ScGeBi3Te7 in P3m1, neutral Te vacancy (site 7 of 7), 36-atom cell by r2SCAN+rVV10 (remark: doubtful: the moment doesn't fit the electron count, so bands are partly filled on this k-mesh) => net spin magnetic moment per cell 1.337 μ_B, largest local magnetic moment (spin contribution) 0.174 μ_B
chalcopyrite CdSnAs2 in I-42d, (110) surface, 8.7 Å film by r2SCAN => surface energy σ 0.56 J m⁻²
LuAlO3 in R3c by PBE (remark: doubtful: it includes the strain energy of another functional's geometry) => formation energy from the elements -3.16 eV atom⁻¹
trigonal Sc2Ge2S5 in P-3m1 by HSE06 => calculated bandgap 1.38 eV
Cd6Te5Se in Cm by PBEsol => volume per atom 33.2 A^3/atom
rhombohedral Mo2WZr3N6 in R3 by PBEsol => stiffness matrix element C33 727.7 GPa, stiffness matrix element C44 234.1 GPa, polycrystalline Poisson's ratio ν (Hill average) 0.282
orthorhombic Zr2SnBaO6 in Pmm2 by SCAN => calculated bandgap 3.20 eV
MoPb2 in P6222 by PBEsol => volume per atom 21.5 A^3/atom
orthorhombic Al7GaN8 in Pmm2, neutral H interstitial, 32-atom cell, from the pure elements by PBE (remark: doubtful: it includes the strain energy of another functional's geometry) => E_f 3.16 eV
WMo2S6 in Cm, sheet, 2 layers by vdW-DF-cx (remark: doubtful) => ionization energy 5.51 eV
cubic potassium bismuthide in Fm-3m by PET-MAD-S 1.6 (machine-learned potential) => volume per atom 39.5 A^3/atom [experiment: K3Bi (P63/mmc): volume 45.17 Å³/atom (diffraction)]
zinc(II) oxide (ZnO), (10-10) surface plane, 5.6 Å film by PBE+U (remark: doubtful: it includes the strain energy of another functional's geometry) => surface energy σ 0.86 J m⁻²
YNbO4 in P2/c, (001) surface, 8.0 Å film by PBE => average nearest-neighbour interatomic distance 1.946 Å, film thickness t from the outermost nuclear positions 7.316 Å, shortest interatomic distance d_min 1.840 Å
monoclinic Ga3In3P3Sb2As in Cm by PBEsol => volume per atom 25.8 A^3/atom
tetragonal TaScBa2O6 in P4/mmm, N atom occupying an O lattice site (next to 1 Ta), 1 in 24 by r2SCAN+D3(BJ) => energy of substitution 5.71 eV
rhombohedral ZnMgSe2 (11-20) surface in R3m, 4.0 Å film by r2SCAN => ionization energy 6.33 eV
monoclinic disilicon carbide (Si2C) in Pm by WC (remark: doubtful: it includes the strain energy of another functional's geometry) => formation energy from the elements 0.40 eV atom⁻¹
Mg2ZnSi2 in P2/c by PBE => density of states within about 0.2 eV of the Fermi energy 0.247 states/eV per atom
Zr4CN3 in C2/m by PET-OMat-S (machine-learned potential) (remark: without LO-TO splitting) => maximum zone-center phonon frequency (no LO-TO splitting) 579 cm-1
monoclinic Zn4S3Se (010) surface in Cm, 7.8 Å film by PBE => ionization energy 6.00 eV
SiO2 in P1, neutral H interstitial, 24-atom cell by SCAN => net spin magnetic moment per cell 1 μ_B, largest local magnetic moment (spin contribution) 0.379 μ_B
trigonal Hf2CN (10-10) surface in P-3m1, 11.0 Å film by PBE (remark: doubtful: it includes the strain energy of another functional's geometry) => surface energy σ 2.49 J m⁻²
Al2PbGeI2, Sn substituting for Ge in a sheet, 1 in 4 by PBE (remark: doubtful) => E_vac − EF 3.97 eV
Ga2AlNP2 in Cm by PBE => average electron effective mass 0.12 m_0
trigonal CuCdS2 in P3m1 by PBEsol => density of states within about 0.2 eV of the Fermi energy 0.534 states/eV per atom, average vF 3.649 10⁵ m/s
cubic trimanganese silicide (Mn3Si) in Fm-3m, neutral vacant Mn site (next to 4 Mn and 4 Si), 32-atom cell by PBEsol (remark: doubtful) => density of states within about 0.4 eV of the Fermi energy 0.854 states/eV per atom, spin polarization near the Fermi level 73.72 %, net spin magnetic moment per cell 7.161 μ_B, largest local magnetic moment (spin contribution) 2.290 μ_B
trigonal Al2NP (11-20) surface in P3m1, 3.5 Å film by rSCAN => ionization energy 6.03 eV
trigonal copper iron selenide (CuFeSe2) in P3m1 by PBE => volume per atom 21.7 A^3/atom [experiment: CuFeSe2 (P-42c): volume 21.12 Å³/atom (diffraction)]
orthorhombic ruthenium disulphide (RuS2) in Pnnm, (001) surface plane, 19.8 Å film by PBE => surface energy σ 1.39 J m⁻²
K4BrCl3 in Im-3m by PET-OMat-S (machine-learned potential) => formation energy from the elements -1.96 eV atom⁻¹
β-gallium(II) selenide in P63/mmc, 2D slab, 3 layers by r2SCAN+D3(BJ) => mh* (harmonic average over directions) 2.712 m_0
monoclinic Ga5P2As3 in Cm by MACE-MPA-0 (machine-learned potential) => bulk modulus B0 73 GPa